Computed values

* Janus SnSSe in P3m1, no. 156: r2SCAN+D3(BJ) (remark: doubtful) volume per atom 24.6 Å³/atom
* InBiS2 in P3m1: HSE06@PBE theoretical smallest direct gap 2.212 eV
* cubic Zn4Te3S in P-43m, no. 215, (001) biaxial strain, ε = -2.4%: rSCAN mh* (harmonic average over directions) 0.252 m₀
* cubic LaB6 (lanthanum hexaboride) in Pm-3m, no. 221, (111) biaxial strain, ε = -2%: DFT-PBEsol volume per atom 9.8 Å³/atom; vs observed: unstrained LaB6 (Pm-3m): volume 10.26 Å³/atom (diffraction)
* L10 PtPd, ε_biax = -1.5% in the (001) plane, all other strains zero: rVV10 (remark: without LO-TO splitting) highest-frequency Γ mode without LO–TO splitting 209 cm^-1
* Ti2Rh3Co3 in P-4m2, +1.5% biaxial strain in the (001) plane: DFT-PBE volume per atom 13.1 Å³/atom
* tetragonal Sr2ZrSnO6 in I4/m, no. 87, -0.8% strain applied along the [001] axis: HSE06@PBE theoretical band gap 6.10 eV
* rhombohedral Sr2OTe in R-3m, no. 166, with the lattice vectors of Ca2OTe: DFT-PBE theoretical smallest direct gap 1.382 eV
* cubic Fe5Co3 in Im-3m, no. 229: DFT (LDA) N(E) within ~0.2 eV of EF 0.681 states/eV per atom, spin polarization P close to the Fermi level -36.40 %, maximum site-projected spin moment 2.601 μB
* LiAuTe in Cmcm: DFT-r2SCAN theoretical band gap 0.00 eV
* monoclinic K2MgHfO4 in C2/m, no. 12, -2% strain applied along the [001] axis: DFT-PBEsol lattice parameter along the a axis 12.27 Å, lattice parameter b 3.210 Å, c 5.422 Å, crystallographic density Dx 5.420 g cm⁻³, average nearest-neighbor distance 2.237 Å, minimum first-shell distance around K 2.663 Å
* orthorhombic TiSi (titanium monosilicide) in Cmmm, no. 65: DFT (LDA) (remark: without LO-TO splitting) highest-frequency Γ mode without LO–TO splitting 375 cm^-1